Relaxed structures from a DFT study of interstitial Au in PbTiO3 (P4mm)

They can include metastable forms and reference structures, such as a clean host or a free molecule. Learned potentials proposed many of the starting structures, and made any amorphous part.

A periodic cell (AuO36Pb12Ti12, charge +3), relaxed in r2SCAN with forces of up to 0.12 eV/Å left:
61
Lattice="7.6846 -3.8423 4.4826 3.8423 7.6846 -4.4826 -3.8423 7.6846 4.4826" pbc="T T T"
O 3.845 5.695 -2.651
Au 3.846 7.68 -2.645
Ti 5.877 5.644 -2.284
O 1.911 1.92 -0.634
O 1.833 5.662 -0.527
O 5.859 5.659 -0.53
O 1.839 9.685 -0.507
Pb -0.001 11.579 0.024
Pb 0.001 3.818 0.057
Pb 7.689 3.834 0.059
Pb 3.875 3.864 0.1
Pb 0.013 7.672 0.097
Pb 7.659 7.689 0.078
Pb 3.86 11.492 0.071
Pb 3.824 7.644 0.333
O 5.761 0.032 1.647
O 3.848 1.92 1.728
O 7.674 1.913 1.705
O 5.763 3.832 1.739
O 0.012 5.747 1.721
O 7.675 5.744 1.729
O 5.771 7.658 1.724
O 0.014 9.615 1.695
O 3.831 9.604 1.709
O 1.927 11.523 1.705
O 1.988 0.005 1.827
O 0.002 1.979 1.838
O 1.913 3.848 1.766
O 9.544 3.844 1.84
O 3.835 5.744 1.77
O 1.91 7.677 1.759
Ti 5.747 9.583 2.1
Ti 9.488 1.813 2.207
Ti 5.769 1.925 2.172
Ti 2.036 2.036 2.238
Ti 5.766 5.727 2.199
Ti 1.895 5.764 2.209
Ti 9.483 5.868 2.229
Ti 1.899 9.611 2.159
O 5.789 -1.925 3.829
O 5.795 1.884 3.934
O -1.946 5.789 3.879
O 1.912 9.641 3.919
O 5.807 9.647 3.864
O 1.991 1.968 3.994
O 1.903 5.782 3.972
O 5.8 5.763 3.96
Pb 3.872 3.86 4.498
Pb -0.024 7.723 4.506
Pb 3.805 7.692 4.528
O 5.758 7.697 6.148
O 5.749 -0.006 6.191
O 3.855 1.941 6.188
O 5.747 3.846 6.197
O 1.949 3.854 6.18
O 3.85 5.75 6.168
O -0.003 5.771 6.15
Ti 1.897 5.834 6.543
Ti 5.812 1.9 6.599
Ti 5.827 5.807 6.562
Pb 3.83 3.896 7.973

A periodic cell (AuO36Pb12Ti12, charge +1), relaxed in r2SCAN with forces of up to 0.18 eV/Å left:
61
Lattice="7.6846 -3.8423 4.4826 3.8423 7.6846 -4.4826 -3.8423 7.6846 4.4826" pbc="T T T"
O 3.817 5.772 -2.888
Ti 5.753 5.739 -2.649
O 5.762 5.622 -0.798
O 1.871 5.748 -0.68
Au 5.76 7.68 -0.672
O 1.873 2.087 -0.543
O 1.887 9.532 -0.535
Pb 3.887 3.949 0.04
Pb 7.657 3.934 0.032
Pb 11.441 3.892 -0.019
Pb 0.125 3.925 0.054
Pb 3.891 11.407 0.079
Pb -0.045 11.46 0.06
Pb 3.254 7.622 0.173
O 1.923 0.02 1.277
O -0.009 1.899 1.624
O 3.849 1.939 1.581
O 7.672 1.94 1.605
O 1.9 3.875 1.626
O 5.766 3.895 1.641
O 1.903 11.498 1.62
O 5.75 0.017 1.657
O 9.61 3.864 1.688
O 7.705 5.8 1.694
O 3.811 9.568 1.729
O -0.009 5.744 1.794
O 3.804 5.76 1.758
O -0.027 9.626 1.751
Ti 1.919 1.948 1.889
O 1.817 7.671 1.922
Ti 9.583 1.933 2.011
Ti 5.776 1.981 2.015
O 5.731 7.669 2.076
Ti 9.6 5.733 2.173
Ti 5.77 5.792 2.227
Ti 5.753 9.545 2.245
Ti 1.901 9.654 2.211
Ti 1.903 5.717 2.277
Ti -1.916 5.755 2.303
O 1.948 2.059 3.724
O 5.751 -1.906 3.813
O 5.799 1.986 3.811
O 1.946 5.645 4.029
O 5.802 5.622 3.986
O -1.931 5.664 4.048
O 1.929 9.725 3.966
O 5.731 9.67 4
Pb 4.464 0.032 4.536
Pb 0.066 7.711 4.49
Pb 3.835 3.766 4.631
Pb 3.852 7.681 4.559
Pb 7.518 3.82 4.663
O 0.003 5.761 6.073
O 5.724 7.684 6.117
O 1.912 3.795 6.183
O 3.847 5.747 6.161
O 5.857 -0.009 6.316
O 3.871 1.875 6.256
O 5.764 3.83 6.321
Ti 1.916 5.742 6.506
Ti 5.741 5.798 6.659

A periodic cell (AuO36Pb12Ti12, charge +2, atomic moments summing to 0.9 μB), relaxed in r2SCAN:
61
Lattice="7.6846 -3.8423 4.4826 3.8423 7.6846 -4.4826 -3.8423 7.6846 4.4826" pbc="T T T"
O 3.842 5.569 -2.63
Au 3.843 7.674 -2.601
Ti 5.849 5.671 -2.302
O 1.896 1.917 -0.632
O 1.835 5.675 -0.54
O 5.859 5.675 -0.55
O 1.842 9.675 -0.523
Pb 0.002 11.573 0.05
Pb 0.004 3.818 0.075
Pb 7.687 3.84 0.079
Pb 3.876 3.873 0.102
Pb 0.021 7.673 0.095
Pb 7.657 7.684 0.077
Pb 3.852 11.487 0.067
Pb 3.828 7.65 0.322
O 5.73 0.017 1.661
O 7.66 1.867 1.687
O 3.864 1.97 1.705
O 5.798 3.847 1.74
O 1.955 3.86 1.736
O 0.011 5.737 1.724
O 7.668 5.801 1.709
O 1.913 7.677 1.742
O 5.768 7.674 1.721
O 0.012 9.626 1.703
O 3.839 9.593 1.706
O 1.964 11.509 1.688
O 2.116 0.009 1.838
O 3.851 5.758 1.757
O 0.003 2.095 1.856
O 9.41 3.842 1.862
Ti 5.753 9.59 2.112
Ti 9.509 1.839 2.193
Ti 5.769 1.929 2.168
Ti 2.015 2.01 2.218
Ti 5.782 5.738 2.202
Ti 1.902 5.754 2.199
Ti 9.512 5.844 2.211
Ti 1.904 9.62 2.159
O 5.787 -1.945 3.84
O 5.789 1.905 3.931
O -1.962 5.793 3.88
O 1.917 9.64 3.917
O 5.817 9.655 3.879
O 1.997 1.974 3.974
O 1.914 5.765 3.959
O 5.804 5.758 3.963
Pb 3.864 3.852 4.505
Pb -0.025 7.722 4.538
Pb 3.799 7.69 4.551
O 0.004 5.721 6.128
O 5.713 7.682 6.138
O 5.718 0.009 6.175
O 3.849 1.954 6.185
O 1.948 3.841 6.179
O 5.747 3.846 6.196
O 3.837 5.735 6.17
Ti 1.883 5.813 6.549
Ti 5.802 1.896 6.594
Ti 5.815 5.808 6.559
Pb 3.841 3.895 8.04

A periodic cell (AuO36Pb12Ti12, charge +2, atomic moments summing to 0.9 μB), relaxed in r2SCAN with forces of up to 0.27 eV/Å left:
61
Lattice="7.6846 -3.8423 4.4826 3.8423 7.6846 -4.4826 -3.8423 7.6846 4.4826" pbc="T T T"
O 3.824 5.77 -2.916
O 5.766 5.632 -0.836
Au 5.748 7.68 -0.807
O 1.943 5.86 -0.65
O 1.891 2.067 -0.518
O 1.948 9.444 -0.543
Pb 0.052 3.934 0.02
Pb 11.44 3.875 -0.019
Pb 3.912 3.971 0.019
Pb 7.647 3.921 0.061
Pb 3.935 11.386 0.065
Pb 3.372 7.634 0.251
O 1.925 0.02 1.317
O 5.743 0.014 1.623
O -0.016 1.923 1.583
O 3.848 1.946 1.551
O 1.9 3.895 1.599
O 9.613 3.867 1.639
O 1.91 11.478 1.601
O 7.671 1.937 1.674
O 5.76 3.884 1.675
O 3.813 5.769 1.75
O 7.706 5.795 1.73
O -0.022 9.604 1.748
O 3.82 9.562 1.727
Ti 1.928 2.003 1.802
O -0.011 5.752 1.792
Ti 1.922 13.363 1.774
O 1.848 7.668 1.852
Ti 9.596 1.95 2.042
Ti 5.753 1.955 2.047
O 5.744 7.667 2.035
Ti 9.629 5.7 2.167
Ti 5.766 5.783 2.248
Ti 1.892 9.647 2.205
Ti 1.898 5.712 2.261
Ti -1.901 5.78 2.304
Ti 5.749 9.546 2.263
O 1.94 2.048 3.66
O 5.697 -1.803 3.844
O 5.718 1.88 3.843
O 1.953 5.642 4.009
O 5.782 5.653 4.009
O 5.721 9.638 4.019
O 1.937 9.72 3.955
O -1.92 5.674 4.051
Pb 7.597 7.609 4.54
Pb 0.076 7.708 4.489
Pb 3.831 3.784 4.65
Pb 7.533 3.831 4.648
Pb 3.854 7.684 4.591
Pb 4.325 0.029 4.693
O 0.006 5.753 6.05
O 1.909 3.802 6.212
O 3.84 5.757 6.206
O 5.746 7.692 6.168
O 5.838 -0.002 6.269
O 3.865 1.873 6.272
O 5.754 3.83 6.331
Ti 1.899 5.765 6.541
Ti 5.739 5.797 6.68

A periodic cell (AuO36Pb12Ti12, charge +1), relaxed in r2SCAN with forces of up to 0.20 eV/Å left:
61
Lattice="7.6846 -3.8423 4.4826 3.8423 7.6846 -4.4826 -3.8423 7.6846 4.4826" pbc="T T T"
Pb 3.799 7.682 -4.392
O 3.81 5.726 -2.85
Ti 5.715 5.71 -2.506
O 1.881 5.742 -0.663
O 5.65 5.784 -0.701
O 1.965 1.869 -0.61
O 1.911 9.525 -0.618
Pb 0.46 3.597 -0.093
Pb 7.181 7.4 -0.114
Pb 7.778 3.864 -0.034
Pb 3.867 3.979 -0.004
Pb 0.058 7.635 0.121
Pb 0.001 11.432 0.084
Pb 3.72 7.672 0.161
Pb 3.886 11.436 0.163
O 5.781 3.928 1.341
O 7.711 1.908 1.533
O 5.793 -0.001 1.642
O 0.024 1.933 1.644
O 3.827 1.917 1.605
O 9.611 3.842 1.637
O 7.68 5.75 1.625
O 1.931 0.008 1.717
Ti 5.76 1.995 1.731
O 1.939 3.834 1.701
O 3.844 5.719 1.721
O 5.745 7.643 1.719
O 0.04 9.56 1.7
O 3.825 9.571 1.74
O 1.906 11.466 1.719
O 1.96 7.647 1.817
Ti 9.585 1.91 2.037
O 0.011 5.788 2.015
Ti 5.752 5.702 2.149
Ti 9.6 5.763 2.109
Ti 1.936 1.896 2.153
Ti 1.945 9.56 2.227
Ti 5.818 9.57 2.219
Ti 1.891 5.715 2.277
Ti -1.902 5.796 2.443
O 5.817 2.615 3.43
O 5.806 -1.919 3.887
O 1.946 1.863 3.925
O 5.817 5.608 3.916
O 1.995 5.672 4.036
O 1.928 9.594 4.006
O 5.747 9.557 3.976
O -1.913 5.753 4.215
Au 5.732 0.978 4.535
Pb 3.823 3.796 4.642
Pb 3.886 7.598 4.556
Pb -0.003 7.651 4.595
O 1.874 3.807 6.244
O 5.798 3.783 6.25
O 3.875 5.715 6.201
O 0 5.757 6.22
O 5.761 7.627 6.172
O 5.746 0.028 6.404
O 3.857 1.981 6.462
Ti 5.817 5.687 6.572
Ti 1.936 5.755 6.603

A periodic cell (AuO36Pb12Ti12, charge +1), relaxed in r2SCAN with forces of up to 0.32 eV/Å left:
61
Lattice="7.6846 -3.8423 4.4826 3.8423 7.6846 -4.4826 -3.8423 7.6846 4.4826" pbc="T T T"
Ti 5.74 5.792 -2.495
O 1.605 5.776 -0.87
Au 3.629 5.795 -0.675
O 5.748 5.804 -0.675
O 1.959 1.954 -0.646
O 1.937 9.599 -0.63
Pb 0.039 0.101 -0.001
Pb 7.602 3.934 0.042
Pb 0.055 7.662 0.048
Pb 0.047 11.472 -0.018
Pb 3.862 3.294 0.113
Pb 0.033 3.89 0.064
Pb 3.898 8.286 0.139
Pb 7.672 7.717 0.154
O 0.029 13.474 1.285
O 7.646 1.935 1.505
O 9.603 3.888 1.558
O 1.897 0.029 1.651
O 5.803 0.001 1.698
O 0.016 1.912 1.729
O 1.95 3.831 1.704
O 5.759 3.836 1.72
O 0.055 5.767 1.653
O 7.666 5.796 1.664
O 1.949 7.715 1.708
O 0.023 9.649 1.699
O 1.894 11.551 1.655
O 3.859 1.831 1.843
Ti 9.549 1.937 1.772
O 5.752 7.746 1.762
O 3.85 9.741 1.844
O 3.851 5.772 2.023
Ti 9.598 5.782 2.07
Ti 1.904 1.943 2.177
Ti 5.815 1.916 2.18
Ti 1.978 5.771 2.196
Ti 5.729 5.768 2.209
Ti 1.897 9.619 2.155
Ti 5.814 9.66 2.246
O 5.773 -1.853 3.93
O 5.898 1.914 3.936
O -1.744 5.786 3.899
O 1.877 9.585 3.922
O 1.929 1.981 3.951
O 5.839 5.747 3.966
O 1.831 5.771 3.961
O 5.728 9.647 4
Pb 3.797 7.64 4.502
Pb 3.864 3.842 4.618
Pb 0.034 3.969 4.597
Pb 0.019 7.589 4.572
O 5.777 7.689 6.036
O 5.78 0.025 6.171
O 1.958 3.874 6.229
O 5.797 3.851 6.162
O 0.003 5.78 6.178
O 3.857 5.768 6.153
O 3.874 1.945 6.251
Ti 5.783 5.776 6.534
Ti 5.839 1.939 6.613
Ti 1.949 5.8 6.654

A periodic cell (AuO36Pb12Ti12, charge +2, atomic moments summing to 0.9 μB), relaxed in r2SCAN with forces of up to 0.47 eV/Å left:
61
Lattice="7.6846 -3.8423 4.4826 3.8423 7.6846 -4.4826 -3.8423 7.6846 4.4826" pbc="T T T"
O 3.847 5.746 -2.794
Ti 5.765 5.737 -2.248
O 1.945 9.516 -0.876
Au 1.933 11.566 -0.867
O 1.963 5.906 -0.569
O 1.977 1.821 -0.518
O 5.734 5.819 -0.492
Pb 7.622 3.797 0.023
Pb 0.116 3.89 -0.036
Pb 0.098 7.839 -0.018
Pb 3.829 7.776 0.036
Pb 0.123 15.264 0.025
Pb 3.87 3.873 0.081
O 0.034 1.939 1.532
O 0.037 5.814 1.511
O 7.689 5.798 1.526
O 9.619 3.824 1.565
O 1.924 3.882 1.598
O 3.849 5.807 1.647
O 5.794 7.732 1.607
O 1.943 7.756 1.648
O 1.936 -0.015 1.702
O 3.86 1.939 1.696
O 7.685 1.953 1.71
O 5.765 3.876 1.652
Ti 9.637 5.708 1.732
O 0.001 9.644 1.712
O 3.89 9.664 1.7
O 5.783 0.016 1.816
Ti 1.92 1.95 2.039
Ti 1.933 5.825 2.025
Ti 5.779 5.816 2.011
O 1.936 11.541 1.99
Ti 5.817 9.568 2.134
Ti 5.761 1.983 2.166
Ti 9.601 1.99 2.165
Ti 1.946 9.656 2.214
O -1.874 5.931 3.608
O 1.873 2.062 3.82
O 1.899 5.753 3.819
O 5.821 5.886 3.801
O 5.763 2.094 3.932
O 5.826 9.469 3.907
O 5.797 -1.98 4.011
O 1.961 9.529 3.976
Pb 3.78 0.057 4.427
Pb 3.905 3.961 4.477
Pb 0.011 7.654 4.617
Pb 3.724 7.704 4.615
Pb 0.5 3.892 4.696
Pb 7.229 7.661 4.715
O 5.798 0.046 5.759
O 3.853 1.94 6.024
O 5.773 3.929 6.036
Ti 5.803 2.039 6.229
O 0.049 5.742 6.247
O 3.859 5.78 6.23
O 2.036 3.861 6.25
O 5.703 7.699 6.309
Ti 5.769 5.742 6.7
Ti 1.968 5.801 6.747

A periodic cell (AuO36Pb12Ti12, charge +1), relaxed in r2SCAN with forces of up to 0.16 eV/Å left:
61
Lattice="7.6846 -3.8423 4.4826 3.8423 7.6846 -4.4826 -3.8423 7.6846 4.4826" pbc="T T T"
Pb 3.892 7.647 -4.376
O 3.855 5.813 -2.509
Ti 5.739 5.739 -2.223
Ti 1.945 5.816 -2.056
O 1.932 1.846 -0.63
O 1.963 9.576 -0.623
O 5.828 5.693 -0.466
O 1.94 5.785 -0.284
Pb 0.467 11.33 -0.123
Pb 0.005 3.77 0.073
Pb 3.885 3.765 0.141
Pb 7.678 3.813 0.145
Pb 7.723 7.617 0.066
Pb -0.047 7.711 0.071
Pb 3.846 7.669 0.099
O -0.028 5.743 1.611
O 5.798 7.704 1.623
O 0.022 9.641 1.625
O 3.827 9.62 1.6
O 5.747 -0.018 1.713
O 0.04 1.897 1.686
O 3.827 1.909 1.733
O 1.91 3.805 1.698
O 5.719 3.827 1.747
O 7.72 5.734 1.699
O 3.844 5.78 1.731
O 1.93 7.714 1.717
Ti 5.756 9.695 1.734
O 1.937 11.543 1.68
O 1.958 -0.012 1.803
O 9.641 3.805 1.751
O 7.701 2.003 1.963
Ti 1.873 5.732 1.957
Ti 9.662 5.707 2.074
Ti 5.777 5.771 2.108
Ti 1.93 9.607 2.133
Ti 1.943 1.902 2.213
Ti 5.818 1.91 2.214
O 5.823 10.283 3.441
O -1.96 5.77 3.802
O 1.812 5.793 3.768
O 5.813 -2.054 3.912
O 5.812 5.778 3.873
O 1.934 9.569 3.908
O 1.919 1.94 3.992
O 5.756 1.895 3.97
Pb 3.324 7.44 4.341
Pb 3.93 3.898 4.447
Pb 0.042 4.002 4.47
Au 5.724 8.631 4.542
Pb -0.139 7.692 4.631
O 1.937 3.943 5.833
O 3.867 1.932 6.002
O 5.772 3.862 6.104
O 3.833 5.767 6.1
O 5.758 -0.037 6.161
O 0.003 5.743 6.196
O 5.744 7.725 6.432
Ti 5.742 1.94 6.497
Ti 1.915 5.725 6.629
Ti 5.763 5.785 6.579

A periodic cell (AuO69Pb23Ti23, charge +3), relaxed in r2SCAN:
116
Lattice="-11.5269 3.8423 0 0 -11.5269 4.4826 -3.8423 7.6846 8.9651" pbc="T T T"
O -5.755 0.008 1.643
O -3.861 -1.912 1.656
O -9.604 -0.01 1.651
O -7.671 1.922 1.654
O -3.85 1.931 1.653
O -1.984 0.003 1.777
O -11.529 1.855 1.781
Au -11.524 3.841 1.777
O -9.538 3.843 1.772
Ti -9.615 -1.93 2.098
Ti -5.791 -1.909 2.11
Ti -5.762 1.921 2.118
Ti -2.05 -2.039 2.165
Ti -9.488 1.798 2.16
Ti -2.035 2.044 2.165
O -9.606 -5.774 3.798
O -5.77 -5.785 3.86
O -1.893 -5.784 3.865
O -2.007 -2.001 3.913
O -9.624 -1.948 3.859
O -5.777 -1.93 3.871
O -9.526 1.841 3.908
O -5.763 1.912 3.873
O -1.998 1.993 3.912
O -9.529 5.838 3.914
Pb -7.644 -7.67 4.492
Pb -3.869 -7.638 4.52
Pb -11.521 -3.799 4.494
Pb -7.635 -3.803 4.537
Pb -3.86 -3.851 4.59
Pb -11.528 -0.004 4.578
Pb -7.662 -0.023 4.588
Pb -3.86 -0.017 4.588
Pb -7.695 3.809 4.562
Pb -3.861 3.839 4.564
Pb -11.534 3.828 4.784
O -5.765 -7.688 6.134
O -1.913 -7.67 6.142
O -7.663 -5.768 6.145
O -9.6 -3.83 6.144
O -11.52 -1.93 6.141
O -5.771 3.825 6.143
O -7.693 5.77 6.145
O -13.448 7.675 6.144
O -3.831 -5.778 6.166
O -5.765 -3.853 6.174
O -1.922 -3.848 6.183
O -7.683 -1.935 6.165
O -3.849 -1.938 6.192
O -9.602 -0.003 6.175
O -5.757 -0.011 6.177
O -11.527 1.912 6.199
O -7.679 1.91 6.175
O -3.85 1.925 6.167
O -13.459 3.836 6.197
O -9.597 3.841 6.186
O -11.529 5.766 6.183
O -11.521 -5.699 6.256
Ti -5.806 5.719 6.548
Ti -5.736 -5.777 6.621
Ti -1.902 -5.746 6.618
Ti -9.478 -5.642 6.649
Ti -9.604 -1.9 6.613
Ti -5.769 -1.928 6.635
Ti -1.941 -1.939 6.642
Ti -9.583 1.904 6.622
Ti -5.763 1.906 6.615
Ti -13.475 5.776 6.614
Ti -9.593 5.792 6.602
O -5.744 5.786 8.312
O -13.455 9.625 8.309
O -5.76 -5.778 8.381
O -13.432 -1.925 8.377
O -9.613 -1.923 8.37
O -5.76 -1.929 8.397
O -13.461 1.902 8.401
O -9.575 1.92 8.383
O -5.745 1.941 8.375
O -13.478 5.8 8.372
O -9.584 5.804 8.366
Pb -3.835 -3.841 8.917
Pb -11.506 -3.853 9.033
Pb -7.676 -3.822 9.038
Pb -11.498 0.002 9.018
Pb -7.705 0.027 9.014
Pb -3.839 0.025 9.002
Pb -7.715 3.817 9.007
Pb -3.845 3.828 8.97
Pb -11.496 3.869 9.02
Pb -11.492 7.662 8.996
Pb -7.714 7.69 8.978
O -3.838 -5.735 10.643
O -9.598 -3.832 10.644
O -5.729 -3.842 10.635
O -11.508 -1.92 10.608
O -7.693 -1.909 10.611
O -3.835 -1.947 10.622
O -13.466 0 10.629
O -9.602 0.009 10.622
O -5.755 0.021 10.597
O -11.5 1.932 10.589
O -7.674 1.93 10.621
O -3.84 1.934 10.609
O -5.765 3.836 10.619
O -13.444 3.861 10.583
O -9.602 3.856 10.613
O -11.531 5.776 10.611
Ti -13.394 -1.963 11.028
Ti -5.803 -1.862 11.005
Ti -13.383 1.973 10.997
Ti -9.6 -1.909 11.068
Ti -9.583 1.932 11.059
Ti -5.751 1.916 11.069
Pb -3.838 -3.808 12.388
O -9.601 -1.908 12.833
O -5.732 -1.929 12.771

A periodic cell (AuO69Pb23Ti23, charge +1), relaxed in r2SCAN:
116
Lattice="-11.5269 3.8423 0 0 -11.5269 4.4826 -3.8423 7.6846 8.9651" pbc="T T T"
O -9.592 3.864 1.304
O -9.602 -0.005 1.617
O -11.529 1.939 1.623
O -7.659 1.936 1.626
O -3.841 -1.924 1.678
O -5.742 0.008 1.691
O -1.907 0.018 1.718
O -3.835 1.94 1.655
Ti -9.599 1.891 1.896
Ti -9.599 -1.908 2.112
Ti -5.75 -1.91 2.128
Ti -1.93 -1.927 2.064
Ti -5.744 1.917 2.083
Ti -1.925 1.948 2.076
O -9.603 1.785 3.736
Au -9.607 3.856 3.848
O -9.596 -5.664 3.941
O -5.722 -5.734 3.924
O -1.932 -5.743 3.899
O -9.596 -1.858 3.874
O -5.727 -1.882 3.896
O -1.939 -1.944 3.85
O -5.719 1.881 3.872
O -1.951 1.969 3.864
Pb -0.035 -11.488 4.506
Pb -7.615 -7.663 4.497
Pb -11.547 -3.756 4.527
Pb -7.641 -3.76 4.535
Pb -3.823 -7.648 4.562
Pb -3.815 -3.812 4.59
Pb -11.52 0.043 4.613
Pb -7.737 0.04 4.622
Pb -4.013 -0.01 4.641
Pb -12.154 3.821 4.592
Pb -7.055 3.834 4.585
Pb -3.661 3.825 4.647
O -7.664 -5.753 6.086
O -11.534 -5.743 6.091
O -9.599 -3.798 6.071
O -5.766 -7.676 6.186
O -1.928 -7.662 6.15
O -3.835 -5.75 6.16
O -5.772 -3.833 6.168
O -1.933 -3.848 6.231
O -3.851 -1.95 6.236
O -11.533 -1.911 6.186
O -7.68 -1.908 6.197
O -9.612 0.013 6.182
O -5.748 -0.015 6.242
O -11.563 1.93 6.23
O -7.662 1.918 6.246
O -11.554 5.74 6.244
O -7.654 5.73 6.224
O -13.46 7.663 6.24
O -3.844 1.908 6.256
Ti -9.591 -5.697 6.376
O -13.545 3.821 6.374
O -5.671 3.83 6.373
O -9.607 3.825 6.549
Ti -5.739 -5.743 6.571
Ti -9.608 -1.898 6.629
Ti -1.917 -5.767 6.651
Ti -5.77 -1.952 6.693
Ti -9.617 1.949 6.733
Ti -9.6 5.695 6.721
Ti -5.755 5.788 6.749
Ti -1.945 -1.982 6.759
Ti -5.76 1.874 6.758
Ti -13.463 5.765 6.758
O -9.601 -5.602 8.21
O -5.74 -5.748 8.352
O -13.476 -1.969 8.414
O -9.615 -1.951 8.387
O -5.769 -1.97 8.449
O -13.458 1.842 8.514
O -9.625 1.816 8.489
O -5.767 1.856 8.508
O -13.451 5.774 8.507
O -9.593 5.824 8.478
O -5.79 5.777 8.503
O -13.435 9.523 8.468
Pb -11.475 7.65 9.033
Pb -11.477 -3.888 9.123
Pb -7.691 -3.887 9.112
Pb -11.52 -0.036 9.149
Pb -7.713 -0.036 9.113
Pb -3.849 -0.038 9.125
Pb -11.517 3.816 9.111
Pb -7.716 3.823 9.082
Pb -3.876 3.805 9.051
Pb -7.689 7.697 9.055
Pb -3.844 -3.878 9.152
O -5.769 3.835 10.645
O -3.83 -5.764 10.742
O -9.598 -3.882 10.673
O -5.754 -3.858 10.742
O -11.525 -1.963 10.724
O -7.687 -1.951 10.685
O -3.842 -1.934 10.719
O -9.609 -0.033 10.721
O -5.769 -0.016 10.696
O -11.522 1.912 10.707
O -7.69 1.905 10.672
O -3.845 1.913 10.674
O -13.441 3.841 10.674
O -9.602 3.837 10.67
O -11.511 5.766 10.668
O -13.43 -0.019 10.776
Ti -9.594 -1.962 11.148
Ti -5.774 -1.915 11.144
Ti -13.442 1.933 11.146
Ti -9.594 1.914 11.129
Ti -5.767 1.923 11.101
Ti -13.438 -1.929 11.194
O -9.567 -1.977 12.909
O -5.797 -1.887 12.904

A periodic cell (AuO69Pb23Ti23, charge +2, atomic moments summing to 0.9 μB), relaxed in r2SCAN:
116
Lattice="-11.5269 3.8423 0 0 -11.5269 4.4826 -3.8423 7.6846 8.9651" pbc="T T T"
O -3.868 -1.964 1.643
O -9.564 -0.018 1.643
O -7.661 1.88 1.647
O -3.867 1.978 1.643
O -5.732 -0.002 1.658
O -2.117 0.008 1.803
O -11.529 1.734 1.806
Au -11.529 3.845 1.843
O -9.413 3.848 1.803
Ti -9.608 -1.918 2.106
Ti -5.775 -1.92 2.113
Ti -5.765 1.923 2.118
Ti -2.023 -2.008 2.155
Ti -9.514 1.827 2.153
Ti -2.018 2.024 2.156
O -9.632 -5.787 3.818
O -5.77 -5.772 3.871
O -1.913 -5.759 3.873
O -2.006 -1.995 3.904
O -9.613 -1.921 3.865
O -5.76 -1.927 3.875
O -9.528 1.845 3.903
O -5.763 1.919 3.877
O -2.005 2 3.906
O -9.533 5.844 3.911
Pb -7.665 -7.669 4.535
Pb -3.878 -7.636 4.541
Pb -11.526 -3.811 4.531
Pb -7.643 -3.801 4.552
Pb -3.861 -3.843 4.585
Pb -11.534 -0.003 4.571
Pb -7.666 -0.017 4.579
Pb -3.854 -0.012 4.577
Pb -7.702 3.812 4.557
Pb -3.864 3.835 4.565
Pb -11.539 3.83 4.783
O -5.796 -7.674 6.15
O -1.959 -7.654 6.132
O -7.661 -5.712 6.138
O -9.568 -3.814 6.132
O -11.527 -1.934 6.15
O -3.848 -5.759 6.17
O -5.76 -3.832 6.177
O -1.926 -3.844 6.184
O -7.677 -1.912 6.167
O -3.846 -1.926 6.192
O -9.609 -0.003 6.167
O -5.753 -0.004 6.17
O -11.533 1.913 6.192
O -7.683 1.91 6.173
O -3.85 1.926 6.169
O -13.459 3.839 6.193
O -9.601 3.84 6.177
O -5.774 3.828 6.15
O -11.533 5.769 6.177
O -7.695 5.769 6.153
O -13.455 7.677 6.154
O -11.528 -5.572 6.284
Ti -5.753 -5.76 6.624
Ti -1.915 -5.751 6.616
Ti -9.51 -5.664 6.643
Ti -9.604 -1.906 6.609
Ti -5.766 -1.917 6.638
Ti -1.944 -1.939 6.645
Ti -9.588 1.9 6.619
Ti -5.765 1.907 6.617
Ti -5.806 5.724 6.56
Ti -13.478 5.775 6.623
Ti -9.597 5.789 6.608
O -5.734 5.796 8.326
O -13.475 9.636 8.325
O -5.773 -5.765 8.386
O -13.445 -1.929 8.378
O -9.614 -1.928 8.368
O -5.761 -1.921 8.402
O -13.466 1.902 8.405
O -9.592 1.903 8.378
O -5.754 1.92 8.376
O -13.474 5.781 8.379
O -9.597 5.784 8.367
Pb -3.844 -3.843 8.945
Pb -11.513 -3.857 9.03
Pb -7.686 -3.824 9.042
Pb -11.509 -0.004 9.029
Pb -7.708 0.023 9.026
Pb -3.844 0.031 9.022
Pb -7.714 3.815 9.025
Pb -3.846 3.841 9.011
Pb -11.501 3.865 9.031
Pb -11.49 7.662 9.019
Pb -7.701 7.692 9.014
O -3.844 -5.735 10.647
O -9.604 -3.834 10.646
O -5.735 -3.842 10.645
O -11.52 -1.923 10.617
O -7.696 -1.909 10.624
O -3.842 -1.949 10.632
O -13.476 -0.003 10.637
O -9.616 0 10.625
O -5.755 0.018 10.614
O -11.516 1.921 10.603
O -7.689 1.908 10.627
O -3.843 1.944 10.626
O -9.615 3.836 10.617
O -5.807 3.824 10.61
O -13.45 3.858 10.602
O -11.521 5.76 10.617
Ti -13.406 -1.961 11.041
Ti -5.804 -1.865 11.022
Ti -13.399 1.968 11.014
Ti -9.608 -1.913 11.081
Ti -9.596 1.922 11.074
Ti -5.763 1.926 11.078
Pb -3.841 -3.811 12.472
O -9.609 -1.911 12.841
O -5.726 -1.941 12.79
